formula, space group, functional, volume [Å³/atom], experiment
K3Cl2Br, "Immm, #71", PBE+D3(BJ), 32.4, -
In2NP, "R3m, #160", SevenNet-l3i5 (machine-learned potential), 20.5, -
TmZn, Pm-3m, MACE-MPA-0 (machine-learned potential), 21.7, volume 21.70 Å³/atom (diffraction)
NiRu, "P4/mmm, #123", PBEsol, 11.9, -